Computed values

Bi2InTe3SeCl (#8)
functional: PBEsol+D3
cell volume per atom: 28.9 Å^3/atom

La4Ga4O4Se3S5 (#6)
functional: DFT-HSE06
electron effective mass: 0.56 m0

BiCuO2 (#194)
functional: TM
mh* (harmonic average over directions): 1.484 m0

BaPt2Al2 (#139)
functional: optPBE-vdW
average DOS within approximately ±0.2 eV of the Fermi level: 0.449 states/eV per atom

Rh2PtInB (#123), constrained to the Rh2NiInB lattice
functional: DFT-HSE06
remark: doubtful: the average over energy may be far from the value at the Fermi level itself, and can even change the other way
average DOS within approximately ±0.2 eV of the Fermi level: 0.118 states/eV per atom

Mg3ZnS4 (P4/mmm)
functional: LAK
theoretical band gap Eg: 1.76 eV

TiAlO3 (#148), -0.5% (0001) biaxial strain
functional: DFT-r2SCAN
net magnetization: 0.20 μB per atom

hafnium monosilicide (HfSi) (#225)
functional: DFT-PBEsol
cell volume per atom: 18.6 Å^3/atom
lab value: HfSi (Pnma): volume 16.97 Å³/atom (diffraction)

SnPb3STe2Se (#6)
functional: PET-OMat-S (machine-learned potential)
highest phonon frequency at q = 0 for the cell used in the calculation: 190.9 cm⁻¹
mixing enthalpy with respect to Pmm2 SnPb3STe3 and Pmm2 SnPb3SSe3: 2.850 meV per atom

Ti6N (#65)
functional: MS-PBEl
average DOS within approximately ±0.2 eV of the Fermi level: 0.690 states/eV per atom

tetragonal calcium tungsten oxide
functional: HSE06+BSE
binding energy of the lowest Q = 0 exciton: 1.734 eV
lowest dipole-allowed exciton energy: 4.432 eV
BSE refractive index at 589 nm: 1.985
lab value: refractive index 1.92 (tetragonal, anisotropic)

TiCo3 (#166)
functional: PBEsol+SOC
net magnetization: 0.66 μB per atom

Ti2Ni2GeSi (#160)
functional: DFT-r2SCAN
mass per unit volume: 6.000 g/cc
average nearest-neighbour interatomic distance: 2.393 Å
a: 3.945 Å
lattice parameter c: 19.34 Å
mean distance d_avg of the 8 nearest atoms from the Ni site: 2.416 Å

AuCuGa2O4 (#187)
functional: DFT-PBEsol
remark: doubtful: the gap is so narrow that the bands may be inverted
electron effective mass: 0.43 m0

RuCu (Amm2)
functional: optB86b-vdW
cell volume per atom: 12.7 Å^3/atom

LiAgAlGaS4 (#82)
functional: DFT (LDA)
remark: doubtful: it includes the strain energy of another functional's geometry
formation energy: -0.96 eV atom⁻¹